Calculated properties

## ordered AlTe0.5Se0.5 in No. 160, atomically thin sheet, 4L
PBE+D3(BJ) results
remark: doubtful
ionization potential (IP): 5.3 eV

## wurtzite SZn, (10-10) surface, slab thickness = 13.3 Å
HSE06@PBE results
ionization potential (IP): 6.8 eV
experimental value: SZn (phase not stated): ionisation energy = 7.5 eV (photothreshold)

## ordered Sn0.5Si0.5S0.5Se1.5, atomically thin sheet
GGA-PBE results
remark: doubtful
ionization potential (IP): 5.8 eV

## KS2Sb in No. 15, (001) surface, slab thickness = 5.8 Å
LAK results
ionization potential (IP): 5.0 eV

## TiO2-II in Pbcn, (001) surface, 7.3 Å film
r²SCAN results
ionization potential (IP): 7.0 eV
experimental value: TiO2 (P42/mnm): ionisation energy = 7.36 eV (single crystal, (001) face, photoelectron spectroscopy)

## anti-CdCl2-type Cs2O, (11-20) surface, slab thickness = 8.3 Å
GGA-PBE results
ionization potential (IP): 2.1 eV

## Bi4SeTe5 in Pm, sheet, 1 layer
PBE+D3(BJ) results
remark: doubtful
ionization potential (IP): 5.6 eV

## ordered W0.5Mo0.5SeTe in No. 31, atomically thin sheet, 1-layer
r2SCAN+D3(BJ) results
remark: doubtful
ionization potential (IP): 4.6 eV

## ordered In0.5Ga0.5Se in No. 160, atomically thin sheet, 4L
r2SCAN+D4 results
remark: doubtful
ionization potential (IP): 5.1 eV

## BiSbSe3 in No. 62, (100) surface, slab thickness = 17.4 Å
optB86b-vdW results
ionization potential (IP): 5.5 eV

## MgC2 in I4/mmm, (001) surface, 16.9 Å film
LDA results
ionization potential (IP): 7.0 eV

## 4H-CSi in No. 186, (10-10) surface, H-passivated thin film, t = 8.0 Å
PBEsol+D3 results
ionization potential (IP): 5.0 eV

## NbO4Sc in No. 88, (001) surface, slab thickness = 10.6 Å
GGA-PBEsol results
ionization potential (IP): 7.6 eV

## O4TiV in No. 65, (010) surface, slab thickness = 6.6 Å
GGA-PBE results
ionization potential (IP): 5.2 eV

## zinc-blende GaP in F-43m, (110) surface, 15.6 Å film
PBE+D3(BJ) results
ionization potential (IP): 5.3 eV
experimental value: ionisation energy = 6.01 eV ((110) face)

## Al2NP in No. 156, (11-20) surface, slab thickness = 6.9 Å
GGA-PBEsol results
ionization potential (IP): 5.3 eV